First-principles data

formula  symmetry  system  experiment  functional  theoretical band gap [eV]
MgTe  #216  +0.8% uniaxial deformation along [001]  unstrained MgTe (F-43m): band gap 3.6 eV  DSH  3.69
NaIrF6  R-3  -  -  PBEsol+SOC  0.34
CsCl-type CoSi  -  +1% [001] uniaxial strain, lateral dimensions fixed  -  PBEsol+SOC  0.00
La$_{3}$AlO  #221  sheared by +3.38% between the [110] and [001] axes  -  HSE06 hybrid DFT  0.00
Sr$_{2}$CaO$_{3}$  #164  -  -  rSCAN  3.79
Sn$_{3}$S$_{2}$Se$_{4}$  #8  biaxial ε$_{∥}$ = +0.5%, (001) plane  -  r2SCAN+D3(BJ)  1.05
Ga$_{4}$NP$_{2}$As  #160  at a pressure of 6 GPa  -  DFT-LDA  0.00
wurtz-stannite Cu$_{2}$ZnSiS$_{4}$  -  +2.25% [001] uniaxial strain, lateral dimensions fixed  unstrained Cu2ZnSiS4 (orthorhombic, wurtzite-derived, Pmn21): band gap 3.04 eV  evGW0@r2SCAN  2.35
GaAlNSb  Cc  -  -  evGW0@r2SCAN  1.30
CdZn$_{2}$S$_{2}$Se  #21  biaxial ε$_{∥}$ = +1%, (001) plane  -  HSE06 hybrid DFT  1.78
ordered Hf$_{0.75}$Ti$_{0.25}$O$_{2}$  #12  biaxial ε$_{∥}$ = -1.6%, (001) plane  -  HSE06 hybrid DFT  4.30
Na5H4Cl  Immm  -  -  HSE06 hybrid DFT  4.93
vacancy-ordered double perovskite PtCs2Cl6  -  -  optical gap 2.16 eV (powder)  HSE06@PBE  3.39
Zn$_{2}$PBr  #122  -1% uniaxial deformation along [001]  -  RS-DDH  2.99
ScAt$_{3}$  #63  -  -  DD-r2SCANH  2.38
Ag$_{2}$CdGeS$_{2}$Se$_{2}$  #42  constrained to the Ag$_{2}$CdSiS$_{2}$Se$_{2}$ lattice  -  HSE06 hybrid DFT  1.25
Cd3AsBr2Cl  Pm, no. 6  -  -  HSE06 hybrid DFT  1.67
ordered Cs$_{2}$PtSTe$_{0.5}$Se$_{0.5}$  #8  at a pressure of 6 GPa  -  TASK  1.60
TaRh$_{2}$In  #225  -  -  HSE06 hybrid DFT  0.00
Cu3Zn  P63/mmc  -  -  HSE06 hybrid DFT  0.00
CaLaSe$_{2}$  #166  -  -  r2SCAN meta-GGA  0.00
Sr$_{3}$InO  #221  -  -  HSE03  0.00
BaAu$_{3}$Si  #160  -  -  OFR2  0.00
ZrNiP  #187  -  -  HISS  0.00